Calculated properties

Compound  Space group  Case  measured  Method  Remark  Result
copper(II) tantalate (CuTa2O6)  No. 44  (100) face, 11.3 Å film  -  HSE06  -  E_surf 0.96 J/m²
AgCuF6  R-3  (10-10) surface, 4.5 Å film  -  optPBE-vdW  -  calculated band-gap energy 0.60 eV
FePtPd2Ni4  Pmmm  Ga substituting for Ni (next to 4 Ni, 4 Pd and 4 Pt), 1 in 16  -  PBEsol  -  D(E) averaged from about 0.4 eV below to about 0.4 eV above EF 1.124 states/eV per atom; spin polarisation of the electronic states near the Fermi level -42.74 %; maximum local spin moment 3.001 μ_B
zinc diphosphide (ZnP2)  No. 33  -  ZnP2 (P43212): band gap = 2.1 eV (single crystal, indirect gap)  HSE06  -  calculated band-gap energy 2.22 eV
Hf5N4  No. 166  substitutional tantalum on the hafnium site (Ta_Hf) (site 1 of 3), 1 in 20  -  r²SCAN+SOC  doubtful: the average over energy may be far from the value at the Fermi level itself, and can even change the other way  D(E) averaged from about 0.4 eV below to about 0.4 eV above EF 0.401 states/eV per atom
Zr4PtGa  I422  (100) surface, 13.3 Å film  -  PBEsol  -  D(E) averaged from about 0.2 eV below to about 0.2 eV above EF 1.119 states/eV per atom
Pd5CuAs  No. 123  -  -  HSE06  -  D(E) averaged from about 0.4 eV below to about 0.4 eV above EF 0.344 states/eV per atom
Ag2Cu5Al5  No. 156  substitutional nickel on the silver site (Ni_Ag) (next to 9 Ag and 3 Cu), 1 in 8  -  rev-vdW-DF2  -  D(E) averaged from about 0.4 eV below to about 0.4 eV above EF 0.342 states/eV per atom